DFT results

| Crystal | Space group | Case | Functional | Remark | Result | expt. |
|---|---|---|---|---|---|---|
| W2Ir3Co3 | P-6m2, no. 187 | - | MS0 | - | calculated band gap Eg 0.0 eV | - |
| NbCoAl | P-62m, no. 189 | - | DFT (PBEsol) | - | formation energy per atom -0.4 eV per atom | - |
| Ti2CoRuSi2 | R3m, no. 160 | - | DFT (PBEsol) | - | mean atomic volume 15 Å³/atom | - |
| KFeO3 | Pm-3m | - | DFT (PBEsol) | - | formation energy per atom -1.2 eV per atom | - |
| Co3Pt2PdNi2 | Pmmm, no. 47 | - | DFT-LDA | - | density of electronic states g(E) within roughly 0.2 eV on either side of the Fermi level 1.232 states/eV per atom; electron spin polarization in an energy window around EF -66.32 %; largest single-site spin moment (m_max) 1.879 μB | - |
| V2Al | I4/mmm, no. 139 | - | OFR2 | - | formation energy per atom -0.2 eV per atom | - |
| ordered ZnSe0.8Te0.2 | Immm, no. 71 | - | DFT (r2SCAN) | doubtful | density of electronic states g(E) within roughly 0.2 eV on either side of the Fermi level 0.138 states/eV per atom | - |
| PbCrF4 | C2/m, no. 12 | - | DFT (PBEsol) | - | hole eff. mass (directional harmonic avg.) 3.598 m₀; Hill shear modulus 20.09 GPa; polycrystalline Young's modulus (Hill) 52.80 GPa; largest single-site spin moment (m_max) 3.612 μB; polycrystalline Poisson's ratio ν (Hill average) 0.314; isotropic aggregate VP 3.521 km s⁻¹ | - |
| Cs2MnFeC6N6 | Fm-3m | - | DFT (r2SCAN) | - | Hill shear modulus 14.09 GPa; polycrystalline Young's modulus (Hill) 38.92 GPa; C11 108.1 GPa; C12 28.17 GPa; C44 5.75 GPa; largest single-site spin moment (m_max) 4.385 μB | - |
| Ti3Co13 | P-6m2, no. 187 | - | MACE-MPA-0 (machine-learned potential) | - | lowest zone-centre optic mode frequency (negative when imaginary) 85.30 cm-1 | - |
| CoCu2Ni2 | I4mm, no. 107 | - | DFT (r2SCAN) | - | total magnetic moment per atom 0.5 μB per atom | - |
| Ba2RuHgO6 | Fm-3m | - | DFT (r2SCAN) | - | volumetric mass density 7.549 g/cm^3; nearest-neighbor distance averaged over all atoms 2.162 Å; unit-cell edge length a 8.395 Å; average nearest-neighbor distance at the 6-coordinate Hg site 2.285 Å | - |
| U3Si | I4/mcm, no. 140 | (100) plane strained biaxially by +2.4% | GAM | - | density of electronic states g(E) within roughly 0.2 eV on either side of the Fermi level 2.659 states/eV per atom | - |
| YScGaN3 | Imm2, no. 44 | under 10 GPa pressure | GW (G0W0@PBE) | - | calculated band gap Eg 1.7 eV | - |
| La2CoSiGe | Cm | -1.6% uniaxial strain along [100] | DFT (r2SCAN) | - | first-shell Ge bond distance (max.) 2.576 Å | - |
| InAl2As3 | Imm2, no. 44 | -1% axial strain in the [001] direction | DFT (PBEsol) | - | hole eff. mass (directional harmonic avg.) 0.184 m₀; E(ε) − E(0) 0.476 meV atom⁻¹; uniaxial stress (+ tensile, − compressive) -0.608 GPa | - |
| Zr5In2C3 | R-3m, no. 166 | - | DFT (PBEsol) | - | formation energy per atom -0.8 eV per atom | - |
| ZrPtNi3Pd | Cc, no. 9 | - | hybrid DFT (HSE06) | - | calculated band gap Eg 0.0 eV | - |
| UPSe | P4/nmm, no. 129 | - | PET-OMat-S (machine-learned potential) | - | formation energy per atom -1.0 eV per atom | - |
| Gd3Se2F4 | I4/mmm, no. 139 | - | DFT (r2SCAN) | - | lowest zone-centre optic mode frequency (negative when imaginary) 19.76 cm-1 | - |
| Sc2O3 | C2/m, no. 12 | +1.2% shear, axes [001] and [010] | rigid-ion Morse (force field) | - | E(ε) − E(0) 0.348 meV atom⁻¹; τ 0.761 GPa | - |
| Li3NbS2Se2 | Cc, no. 9 | - | hybrid DFT (HSE06) | - | volumetric mass density 2.371 g/cm^3; nearest-neighbor distance averaged over all atoms 2.383 Å; unit-cell edge length a 14.87 Å; unit cell dimension b 8.735 Å; unit cell dimension c 8.729 Å; lattice angle β of the conventional cell 123.9 ° | - |
| InB2P2Sb | P3m1, no. 156 | - | WC+SOC | - | density of electronic states g(E) within roughly 0.2 eV on either side of the Fermi level 0.139 states/eV per atom | - |
| AgTlGeF6 | F-43m, no. 216 | - | DFT (PBEsol) | - | mean atomic volume 17 Å³/atom | - |
| CV2 | Pbcn | at 2.5 GPa | DFT (r2SCAN) | - | 589 nm reflectivity 57.41 %; real part of the complex refractive index at 589 nm 3.718; extinction coefficient at 589 nm 3.558; real part of the complex refractive index at 193 nm 2.075; extinction coefficient at 193 nm 2.768 | - |
| DyCuNiGe2 | I-4m2, no. 119 | -4.5% axial strain in the [100] direction | DFT (PBEsol) | - | unit cell dimension c 10.21 Å; volumetric mass density 9.072 g/cm^3; nearest-neighbor distance averaged over all atoms 2.490 Å; minimum first-shell distance around Dy 3.037 Å; first-shell Dy bond distance (max.) 3.303 Å; strain averaged over the two transverse directions 1.394 % | - |
| Ba3Sc2Cu2O5S2 | I4/mmm | -1% biaxial strain in the (110) plane | DFT (r2SCAN) | - | calculated Eg^dir 1.994 eV | unstrained Ba3Sc2Cu2O5S2 (I4/mmm): band gap 3.27 eV (powder, diffuse reflectance) |
| ReFe2Al | F-43m | on the lattice of MnFe2Al | LDA (VWN) | - | calculated band gap Eg 0.0 eV | - |
| C6H4N2O | P21/c, no. 14 | - | HSE06+D3 | doubtful | electron effective mass m* 3.90 m₀ | - |
| SrGeF | R-3m, no. 166 | - | DFT (r2SCAN) | - | electron effective mass m* 0.09 m₀ | - |
| PdPt4Ni3 | I4/mmm, no. 139 | (110) plane strained biaxially by +0.5% | EAM (force field) | - | E(ε) − E(0) 0.594 meV atom⁻¹; average in-plane stress (σxx + σyy)/2 (tensile > 0) 1.438 GPa | - |
| ordered Al0.75Ga0.25 | Pm-3m, no. 221 | - | DFT-LDA | doubtful | density of electronic states g(E) within roughly 0.2 eV on either side of the Fermi level 0.385 states/eV per atom | - |